1. Ni₃B (Pnma), +2.4% [010] uniaxial strain, lateral dimensions fixed: PET-OMat-S (machine-learned potential) strain energy Es 5.080 meV per atom, uniaxial stress (tension positive) 6.968 GPa
2. Cd₃SSe₂ (P3̄m1), under 3 GPa pressure: r2SCAN (remark: doubtful: the gap is so narrow that the bands may be crossed or inverted) calculated direct band gap 0.782 eV
3. ordered Hf₀.₂₅Zr₀.₇₅O₂ (Pmm2): PBE calculated Eg 3.55 eV
4. RuFeGa₂ (P4/mmm), under 6 GPa pressure: PBEsol (remark: doubtful) net spin moment 0.26 μB per atom
5. GeSi₂O₆ (C2): PBE (remark: doubtful) hole conductivity effective mass (directional harmonic mean) 3.640 m₀
6. Mg5ZnO6 (Cmmm), at 7.5 GPa: HSE06@PBE calculated Eg 5.05 eV
7. TiO₂ (P3₂21), +1.6% equibiaxial strain in (0001), other strain components zero: PET-OMAD-S (machine-learned potential) strain energy Es 4.719 meV per atom, average in-plane normal stress (+ tensile, − compressive) 2.403 GPa
8. CoTi₂ (Fm3̄m): PBEsol (remark: without LO-TO splitting) highest Γ-point phonon frequency 274 cm-1
9. BAs (P6₃/mmc), +1.5% (0001) biaxial strain: LDA lowest zone-centre optic mode frequency (negative when imaginary) 23.85 cm-1
10. BaSc2ZrO6 (R32): MACE-MPA-0 (machine-learned potential) formation energy -3.29 eV atom⁻¹
11. ordered Mo₀.₇₅W₀.₂₅S₂ (Imm2), +1.5% [100] uniaxial strain, lateral dimensions fixed: PBE+D3(BJ) average nearest-neighbor distance 2.399 angstrom, min. W–1NN distance 2.397 angstrom, distance from W to its farthest first-shell neighbor 2.413 angstrom
12. Co₂NiSi₆ (P3̄m1), -0.5% (0001) biaxial strain: PBE density of states within about 0.2 eV of the Fermi energy 0.217 states/eV per atom
13. BiIn₂GaSe₆ (R3): PBE0@PBE calculated Eg 1.74 eV
14. CuAl2-type In₂Cu: PBEsol mean atomic volume 19.2 A^3/atom
15. InGaAlSb₃ (P1), ordered Imm2 structure: PET-OMAD-S (machine-learned potential) relative energy vs. Cm ordering 0.035 meV per atom
16. Rb₂HfF₆ (P3̄m1): RPBE electron effective mass 0.56 m₀
17. ordered Zr₀.₅Hf₀.₅Si₂ (P2/c): PBEsol formation energy -0.64 eV atom⁻¹
18. CuIn₃As₂Se₂ (P4̄m2): HSE06 calculated direct band gap 0.487 eV
19. tetragonal PbTiO3 (P4mm), -1.6% uniaxial strain along [110]: PBEsol mean transverse strain ε_trans 1.685 %
20. TaOs₂Al (Fm3̄m): PBE formation energy -0.52 eV atom⁻¹
21. SnGe₂SiO₈ (Cmmm): PBEsol lowest zone-centre optic mode frequency (negative when imaginary) 147.8 cm-1, relative permittivity εr (electronic contribution, averaged over directions) 4.239, directionally averaged long-wavelength refractive index 2.059
22. CsCl-type AgBr (Pm3̄m): vdW-DF-C09 mean atomic volume 21.1 A^3/atom [experiment: AgBr (Fm-3m): volume = 24.07 Å³/atom (diffraction)]
23. Al₄PBi₂Sb (Pmm2): PBEsol (remark: doubtful: the gap is so narrow that the bands may be inverted) hole conductivity effective mass (directional harmonic mean) 0.082 m₀
24. CePbGa₂O₆ (R32): PBE calculated direct band gap 0.497 eV
25. AlVC₂ (P3m1), -1% (0001) biaxial strain: PBE density of states within about 0.2 eV of the Fermi energy 0.203 states/eV per atom, strain energy Es 3.113 meV per atom, average in-plane normal stress (+ tensile, − compressive) -4.424 GPa
26. Co₃PtSi₈ (Cmmm): PBE (remark: doubtful: it includes the strain energy of another functional's geometry) formation energy -0.44 eV atom⁻¹
27. ordered GaTe₀.₂₅Se₀.₇₅ (P3m1), [0001] axis strained uniaxially by -0.5%: PBE+D3(BJ) mean atomic volume 25.6 A^3/atom
28. ordered CdS₀.₅Se₀.₅ (P3m1), -3.6% equibiaxial strain in (0001), other strain components zero: PBE lowest zone-centre optic mode frequency (negative when imaginary) 31.60 cm-1
29. berndtite (SnS₂) (P3̄m1), [11̄00] axis strained uniaxially by +1%: PBEsol+D3 strain energy Es 0.752 meV per atom, uniaxial stress (tension positive) 1.178 GPa
30. MnFeCo3Ni3 (P-4m2), -3% biaxial strain in the (001) plane, other dimensions held: SevenNet-l3i5 (machine-learned potential) strain energy Es 26.88 meV per atom, average in-plane normal stress (+ tensile, − compressive) -13.64 GPa
31. Ag2PbSnTe4 (I-4): PBEsol mean atomic volume 35.6 A^3/atom
32. CrFeNi₂P₂ (P6̄2m), -3% (0001) biaxial strain: PBE mean atomic volume 10.9 A^3/atom